Calculated properties

r2SCAN+D3(BJ) gives trigonal HfZr2Se3Te3 (P3m1, #156) (at 3 GPa) a lowest optical phonon at the zone centre (negative if imaginary) of 26.91 cm⁻¹.

r2SCAN meta-GGA predicts that Ta3Ge5As (C2) has a longitudinal speed of sound in a polycrystal of 5.256 km/s, a transverse speed of sound in a polycrystal of 3.167 km/s and an elastic Debye temperature of 412.7 K.

DFT (PBEsol) predicts that Ga5AlP4Sb2 (Pmm2) has a calculated band gap of 0.3 eV.

WC gives tetragonal BaSr4Ca (P4/mmm, #123) a density of states within about 0.2 eV of the Fermi level of 1.011 states/eV per atom.

PET-OMat-S (machine-learned potential) gives tetragonal Ni7Al (I4/mmm, #139) (biaxial ε∥ = -0.75%, (100) plane) a volume of 11 Å³ per atom.

In the lab, MgZnO2 (alloy, P63mc) shows a band gap of 4.5 eV (film). HSE06 hybrid DFT predicts that tetragonal MgZnO2 (P4/nmm, #129) has a calculated band gap of 3.7 eV.

r2SCAN meta-GGA gives hexagonal Y2AgAuTe (P-6m2, #187) (at 1.5 GPa) a density of states within about 0.2 eV of the Fermi level of 0.923 states/eV per atom.

DFT (PBEsol) gives tetragonal BaCaMgAu2 (I-4m2, #119) a resistivity at 300 K of 32 μΩ cm.